Computed values

According to HSE06, monoclinic Ag3F7Si [#8] has an ion-clamped dielectric constant of 2.61, a refr. index of 1.62, an optical birefringence of 0.075, a sub-bandgap reflectance of 0.056 and an electronic polarisability of 11.9 Å³ per formula unit. At the r2SCAN + SOC level, conduction electrons in orthorhombic O7RhSbY2 [#74] shows a S at carrier concentration 1e+18 cm⁻³ and T = 600 K of -603 μV K⁻¹, a S at carrier concentration 1e+19 cm⁻³ and T = 600 K of -407 μV K⁻¹, a S at carrier concentration 1e+20 cm⁻³ and T = 600 K of -228 μV K⁻¹ and a S at carrier concentration 1e+21 cm⁻³ and T = 600 K of -106 μV K⁻¹. At the r²SCAN level, Ba2Zn [I4/mmm] shows a superconducting gap Δ of 0.080 meV, a London length λL of 68 nm, a coherence length ξ of 760 nm, an electronic specific heat coefficient γ including electron-phonon enhancement of 12 mJ/(K² mol of formula units), an electronic density of states N(EF) for both spin directions of 1.13 per eV per atom and an intraband plasma frequency Ωp of 3.5 eV. At the r²SCAN level, sphalerite (zinc monosulfide) shows a dominant Raman mode frequency of 273 1/cm, an integrated intensity of the strongest Raman line as a percentage of the total of 100, a Raman efficiency dS/dΩ of the most intense line of 30 ×10⁻⁹ per cm per sr, a total Raman scattering efficiency of 30 ×10⁻⁹ per cm per sr and a mean ε∞ of 5.43. When it is measured, the electronic permittivity is 5.13. According to r2SCAN and r2SCAN+rVV10, rhombohedral ErTe2Tl [#166] has an ion-clamped dielectric constant of 8.97, a vibrational part of the static dielectric constant of 11.4, a refr. index of 3.00, an optical birefringence of 0.107, a sub-bandgap reflectance of 0.249 and an electronic polarisability of 23.2 Å³ per formula unit. At the r²SCAN level, tetragonal AgF4Sr [#140] (T/K = 300) shows a median mean free path of heat-carrying phonons of 42 nm, a thermal-conductivity-weighted median phonon group velocity of 2.3 km s⁻¹ and a median lifetime of heat-carrying phonons of 17 ps. At the r²SCAN level, tetragonal CdP4Si2Zn [#82] shows an average on-site IFC (Cd) of 113 N/m, an average on-site IFC (Zn) of 101 N/m, an average on-site IFC (Si) of 239 N/m and an average on-site IFC (P) of 201 N/m. At the r2SCAN+U level, pyrochlore F6Hg2Ni2O shows a dω_max/dP of 6.3 cm-1/GPa, a Gruneisen parameter of the highest phonon mode of 1.46, a minimum mode Grüneisen parameter γ_min (ω ≥ 50 cm-1) of 0.5 and a B0 of 118 GPa. According to r²SCAN, tetragonal Cu4Se4Ti [#121] (remark: without LO-TO splitting) has a highest optical phonon frequency at Γ of 331 1/cm. At the r²SCAN level, HfIr3 [Pm-3m] shows a highest phonon frequency ω_max of 203 1/cm, a first moment of the normalized phonon density of states of 139 1/cm, a Debye temperature from the first moment of the phonon density of states of 267 K, a width of the widest forbidden frequency range between phonon bands of 0 1/cm, a ZPE of 25.9 meV atom⁻¹ and an isochoric specific heat capacity (298 K) of 0.127 J g⁻¹ K⁻¹. At the HSE06 + SOC level, holes in Zn2SnS4 [I-42m] shows a maximum S²σ/τ at room temperature of 19 ×10¹⁰ W/(m K² s), a maximum S²σ/τ at 600 K of 53 ×10¹⁰ W/(m K² s) and a maximum S²σ/τ at 900 K of 80 ×10¹⁰ W/(m K² s). At the r2SCAN+U level, monoclinic nickel(II) metaphosphate (NiP2O6) [#15] (T/K = 600) shows a median mean free path of heat-carrying phonons of 5.2 nm, a thermal-conductivity-weighted median phonon group velocity of 3.6 km s⁻¹ and a median lifetime of heat-carrying phonons of 1.9 ps. According to HSE06, the O 1s core level of orthorhombic Ba4In6O13 [#45] has a VBM-referenced binding energy (BE) of 527.29 eV. At the r²SCAN level, tetragonal Ag2AlBS4 [#82] shows an ion-clamped dielectric constant of 6.06, a vibrational part of the static dielectric constant of 2.41, a refr. index of 2.46, an optical birefringence of 0.098, a sub-bandgap reflectance of 0.178 and an electronic polarisability of 22.3 Å³ per formula unit. At the HSE06 + SOC level, conduction electrons in monoclinic Mg3S2Se [#9] shows a S at carrier concentration 1e+18 cm⁻³ and T = 900 K of -470 μV K⁻¹, a S at carrier concentration 1e+19 cm⁻³ and T = 900 K of -278 μV K⁻¹ and a S at carrier concentration 1e+20 cm⁻³ and T = 900 K of -135 μV K⁻¹. According to r²SCAN, rhombohedral Al4B6O15 [#146] (T/K = 300) has a median heat-carrier speed in the most thermally conductive direction of 4.1 km s⁻¹ and a median lifetime of heat-carrying phonons along the direction of highest thermal conductivity of 12 ps. At the r²SCAN level, tetragonal Ba5O21Y8Zn4 [#87] (T/K = 600) shows a third-order anharmonic force in classically sampled thermal configurations as a percent of the harmonic force of 20, a percent of heat-carrying phonon scattering due to four-phonon processes of 12 and a percentage of lattice thermal conductivity from wave-like tunnelling of 42. According to r2SCAN + SOC, electrons in Na5WO4N [Cmc21] has a S at carrier concentration 1e+18 cm⁻³ and T = 600 K of -718 μV K⁻¹, a S at carrier concentration 1e+19 cm⁻³ and T = 600 K of -520 μV K⁻¹, a S at carrier concentration 1e+20 cm⁻³ and T = 600 K of -323 μV K⁻¹ and a S at carrier concentration 1e+21 cm⁻³ and T = 600 K of -137 μV K⁻¹. At the r²SCAN level, monoclinic AuNa5O4 [#12] shows an energy above hull (E_hull) of 0.0 meV atom⁻¹, a cohesive energy of 3.28 eV per atom, a calculated density of 4.29 g/cm3 and a formation enthalpy with spin-orbit coupling of -1.276 eV per atom. At the r²SCAN level, orthorhombic Ba4O10PtTi2 [#64] shows an average vibrational frequency of the barium atoms of 99 1/cm, an average vibrational frequency of the platinum atoms of 188 1/cm, an average vibrational frequency of the titanium atoms of 331 1/cm and an average vibrational frequency of the oxygen atoms of 390 1/cm. At the r²SCAN level, BaCu4S3 [Cmcm] shows a first-neighbor distance r(Cu–S) of 2.26 Å and a first-neighbor distance r(Ba–S) of 3.19 Å. At the r²SCAN level, rhombohedral Cu2O4Zn [#160] (T/K = 300) shows a frequency below which phonons contribute 50% of κL of 64 1/cm and a frequency below which phonons contribute 90% of κL of 169 1/cm. According to HSE06 + SOC, orthorhombic B2NiTa [#62] has an undoped electrical conductivity over relaxation time at room temperature of 230 ×10¹⁸ per Ω m s, an undoped electrical conductivity over relaxation time at 600 K of 230 ×10¹⁸ per Ω m s and an undoped electrical conductivity over relaxation time at 900 K of 230 ×10¹⁸ per Ω m s. According to HSE06, orthorhombic CCuFKO3 [#26] has an ion-clamped dielectric constant of 2.63, a refr. index of 1.62, an optical birefringence of 0.152, a sub-bandgap reflectance of 0.056 and an electronic polarisability of 7.54 Å³ per formula unit.